Simulation summary

Calculations on Fe2PtNi (space group C2/m, #12) with PBE yield a magnetic moment per atom of 1.63 Bohr magnetons per atom. Calculations on VPtSi(110) (space group F-43m, #216) (6.2 Å film) with SevenNet-l3i5 (machine-learned potential) yield a γ_surf of 1.40 J/m2. With rev-vdW-DF2, we obtain for an ultrathin sheet of SnGeSeTe (space group Pmc21, #26) (3 layers) (remark: doubtful) an ionization energy of 4.42 eV. With PBE, we obtain for the (100) surface of Co2NiSi6 (space group I4/mmm) (3.8 Å film) an electronic density of states near the Fermi level (within about 0.2 eV) of 0.523 states/eV per atom. With LDA, we obtain for Ge2SiC(11-20) (space group R3m, #160) (5.3 Å film) (remark: doubtful) an electronic density of states near the Fermi level (within about 0.2 eV) of 0.148 states/eV per atom. Calculations on a neutral Se antisite on the W site (next to 3 Se and 3 Te) in WMoSeTe3 (space group Cm, #8) (24-atom cell, from the pure elements) with rev-vdW-DF2 yield a defect formation enthalpy ΔHf of 2.74 eV. Calculations on a neutral Ge antisite on the Si site (site 1 of 2) in GeSi2N4 (space group Cc, #9) (28-atom cell, from the pure elements) with MACE-MPA-0 (machine-learned potential) yield a defect formation enthalpy ΔHf of 2.29 eV. Calculations on an ultrathin sheet of Nb3Se2S4 (space group P1, #1) (1 layer) with PBE+D3(BJ) yield an electronic density of states near the Fermi level (within about 0.2 eV) of 0.868 states/eV per atom. Calculations on PdNiGeSi(010) (space group Pmc21, #26) (17.7 Å film) with PBE (remark: doubtful: it includes the strain energy of another functional's geometry) yield a γ_surf of 1.38 J/m2. With r2SCAN+rVV10, we obtain for a neutral H interstitial in MnNiTi2O6 (space group R3) (40-atom cell) (remark: doubtful: the moment doesn't fit the electron count, so bands are partly filled on this k-mesh) a total magnetic moment per cell of 11.7 μB and a maximum local spin moment of 3.953 μB. With PBEsol, we obtain for beta-pentalithium aluminate(010) (9.6 Å film) a calculated minimum direct band gap of 3.266 eV. Calculations on the (100) surface of zirconia (ZrO2) (space group P42/nmc, #137) (3.6 Å film) with PBE (remark: doubtful: it includes the strain energy of another functional's geometry) yield a γ_surf of 0.85 J/m2. When ZrO2 (tetragonal, P42/nmc) is measured, the mean surface energy is 0.9 J/m² (powder, nanostructure, surface enthalpy, nanocrystalline, area from XRD crystallite size, oxide melt solution calorimetry). With r2SCAN, we obtain for CuAl2-type Zr2Ni(101) (8.2 Å film) an electronic density of states near the Fermi level (within about 0.2 eV) of 1.159 states/eV per atom. Calculations on La substituting for Sr in cubic SrTiO3 (space group Pm-3m) (1 in 8) with PET-MAD-S 1.6 (machine-learned potential) yield a substitutional energy of -1.14 eV. Calculations on hexagonal sodium bismuthide (space group P63/mmc, #194) with PET-MAD-S 1.6 (machine-learned potential) yield a ΔHf of -0.41 eV atom⁻¹. Experiment gives Na3Bi (P63/mmc) a formation enthalpy of -45.5 kcal/mol (hexagonal, 298 K). Calculations on a neutral O vacancy (site 2 of 3) in zinc diselenite (ZnSe2O5) (space group Pbcn, #60) (32-atom cell) with PBEsol yield an average outward displacement of the defect's nearest neighbors of -0.116 angstrom and a maximum host-atom displacement Δr_max of 0.194 angstrom. With LDA, we obtain for InGaAl2O6 (space group R3) (remark: doubtful: it includes the strain energy of another functional's geometry) a mixing enthalpy with respect to R32 InAlO3 and R32 GaAlO3 of 4.004 meV atom⁻¹. With PBE+D3(BJ), we obtain for monoclinic indium monoselenide (space group C2/m, #12) a mean interlayer d-spacing of 4.203 angstrom. With r2SCAN+rVV10, we obtain for a neutral Si antisite on the Pd site (4-fold site) in palladium silicide (Pd2Si) (space group P31m, #157) (27-atom cell, Pd-rich) (remark: doubtful: it includes the strain energy of another functional's geometry) a defect formation enthalpy ΔHf of 4.97 eV. With EAM (force field), we obtain for α-cobalt(0001) (14.1 Å film) a γ_surf of 2.31 J/m2. Measurements on Co (β (HCP), P63/mmc) find a mean surface energy of 2.1 J/m². Calculations on a Pb substitutional on In in 2H-silver indium oxide (space group P63/mmc, #194) (1 in 8) with PBE yield a substitutional energy of 1.81 eV. Calculations on the (100) surface of K2Au3 (space group Immm) (7.3 Å film) with optB86b-vdW (remark: doubtful: it includes the strain energy of another functional's geometry) yield a γ_surf of 0.55 J/m2. With RPBE, we obtain for the (010) surface of HZO (HfZrO4) (space group Pmmn, #59) (3.6 Å film) an ionization energy of 6.08 eV. Calculations on w-aluminum nitride(10-10) (8.1 Å film) with PBE yield an E_vac − E_CBM of 3.04 eV. In experiments on AlN (P63mc), the electron affinity is 1.9 eV. With r2SCAN+D3(BJ), we obtain for Lu (space group P63/mmc) a calculated bandgap of 0.00 eV. In experiments on it, the band gap is 0 eV (a metal, no gap). With PBEsol, we obtain for FeCoB2(100) (space group I-4m2, #119) (5.8 Å film) a magnetic moment per atom of 0.39 Bohr magnetons per atom. With PBE, we obtain for MoSi3C4(11-20) (space group P3m1, #156) (7.8 Å film) an average distance from each atom to its closest neighbor of 1.862 angstrom, a geometric slab thickness excluding atomic radii of 6.537 angstrom and a shortest interatomic distance of 1.767 angstrom. Calculations on hafnium titanate (HfTiO4) (space group I41md, #109) with HSEsol yield a calculated minimum direct band gap of 4.100 eV. With PBE, we obtain for the (100) surface of D022 VNi3 (space group I4/mmm) (7.1 Å film) a γ_surf of 2.65 J/m2. Calculations on a (110)-cut slab of cesium iodide (CsI) (about 10 Å thick, with Tl for the outermost Cs) with PBE yield a calculated minimum direct band gap of 2.096 eV. Calculations on Ba2CoCuO6 (space group P-3m1, #164) with AM05 yield a magnetic moment per atom of 0.00 Bohr magnetons per atom. With PBEsol, we obtain for the (10-10) surface of indium (In) (space group P63/mmc, #194) (14.5 Å film) an electronic density of states near the Fermi level (within about 0.2 eV) of 0.471 states/eV per atom.